{"formula": "ordered In0.5Al3.5NAs3", "sg": "Pmm2", "xc": "PET-OMAD-S (machine-learned potential)", "elastic Debye temperature θD [K]": 351.8}
{"formula": "NiAs-type PdTe", "xc": "LDA", "elastic Debye temperature θD [K]": 207.2, "experimental value": "Debye temperature = 213 K (NiAs-type hexagonal, single crystal, calorimetric, low-temperature specific heat)"}
{"formula": "Ti4ReCo", "sg": "Cmmm", "xc": "HSE06", "elastic Debye temperature θD [K]": 443.0}
{"formula": "BaSrIn2", "sg": "R3m", "xc": "WC", "elastic Debye temperature θD [K]": 151.7}
{"formula": "NbGa", "sg": "Pnma", "xc": "PET-OMat-S (machine-learned potential)", "elastic Debye temperature θD [K]": 388.9}
{"formula": "SrHOBr", "sg": "P63mc", "xc": "r2SCAN", "elastic Debye temperature θD [K]": 251.4}
{"formula": "RbY2TlSe4", "sg": "P-6m2", "xc": "PBEsol", "elastic Debye temperature θD [K]": 221.8}
{"formula": "SrScS2", "sg": "R-3m", "case": "lattice fixed to that of CaScS2", "xc": "HSE06", "elastic Debye temperature θD [K]": 471.1}
{"formula": "HfZr2Ru4Ge2Si2", "sg": "Immm", "case": "lattice fixed to that of HfZr2Ni4Ge2Si2", "xc": "PBEsol", "elastic Debye temperature θD [K]": 377.8}
{"formula": "SbNO", "sg": "I212121", "xc": "HSE06", "elastic Debye temperature θD [K]": 221.2}
{"formula": "ordered LiMg0.5Zn0.5N", "sg": "R3m", "xc": "PBEsol", "elastic Debye temperature θD [K]": 742.0}
{"formula": "Y2Mn3NiSi4", "sg": "P-4m2", "xc": "PBEsol", "elastic Debye temperature θD [K]": 508.4}
{"formula": "Cr2GaN", "sg": "R-3m", "xc": "MACE-MPA-0 (machine-learned potential)", "elastic Debye temperature θD [K]": 442.8}
{"formula": "InAlBP3", "sg": "Imm2", "xc": "MACE-MPA-0 (machine-learned potential)", "elastic Debye temperature θD [K]": 378.3}
{"formula": "Pt3Rh2Al", "sg": "Cmmm", "xc": "r2SCAN", "elastic Debye temperature θD [K]": 337.9}
{"formula": "Pt5Cu3", "sg": "Cmmm", "xc": "HSE12s", "elastic Debye temperature θD [K]": 260.8}